compound  space group  functional  remark  E_f [eV per atom]  observed
cubic CdNi3Mn4O12  Im-3  PBE+U  -  -1.5  -
monoclinic Pt3LiPd  P2_1/m  PBEsol  -  -0.3  -
monoclinic Pt3Se2Te4  Cm  r2SCAN+D3(BJ)  -  -0.4  -
monoclinic Sc2GaN3  C2/m  r2SCAN  doubtful: it includes the strain energy of another functional's geometry  -1.5  -
orthorhombic TiMo2TaS8  Pmm2  rVV10  -  -1.1  -
monoclinic ordered Ga0.5Al0.5NO4  C2  PBE  -  -0.8  -
orthorhombic BiSbS3  Immm  LDA  doubtful: it relaxed to a cell whose proportions differ from the given one's by over 8%  -0.2  -
monoclinic Ti3NbB4  Pm  r2SCAN  doubtful: it includes the strain energy of another functional's geometry  -0.9  -
LaCuCoSn2  P4/nmm  PBE  -  -0.4  -
orthorhombic TaMoCN  Pmm2  SCAN  doubtful: it includes the strain energy of another functional's geometry  -0.6  -
TiMoRu2  P4/mmm  PBEsol  -  -0.3  -
monoclinic TiMoN2  C2/m  r2SCAN  -  -1.1  -
weberite-type Y3TaO7  C222_1  r2SCAN  doubtful: it includes the strain energy of another functional's geometry  -3.7  -
rhombohedral CuSbS2 (copper antimony disulfide)  R3m  PET-OMat-S (machine-learned potential)  -  0.0  CuSbS2 (Pnma): formation enthalpy -119 kJ/mol (298 K, EMF)
MgNiB  P6222  PBE  -  -0.2  -
klockmannite CuSe  P63/mmc  PBE+D3(BJ)  -  -0.1  formation enthalpy -41 kJ/mol (298 K, thermochemical tables)
MnFeCo3Ni3  P4mm  MACE-MPA-0 (machine-learned potential)  -  0.0  -
Heusler Ni2FeSi  Fm-3m  PBEsol  -  -0.3  -
zincblende gallium nitride  F-43m  WC  doubtful: it includes the strain energy of another functional's geometry  -0.6  GaN (P63mc): formation enthalpy -37.7 kcal/mol, or -0.817 eV/atom (standard heat of formation extracted from N2 equilibrium pressure curve, equilibrium N2 pressure)
hexagonal ScZn2S3F  P-6m2  PET-MAD-S 1.6 (machine-learned potential)  -  -1.7  -
monoclinic NbV2Si6  C2/m  PET-MAD-S 1.6 (machine-learned potential)  -  -0.4  -
monoclinic ordered PtGe0.375Si0.625  Pm  revTPSS  doubtful: it includes the strain energy of another functional's geometry  -0.6  -
SnMgO2  P21/m  PBE+D3(BJ)  -  -1.9  -
orthorhombic TiV2NbO8  Cmm2  PBE  -  -2.6  -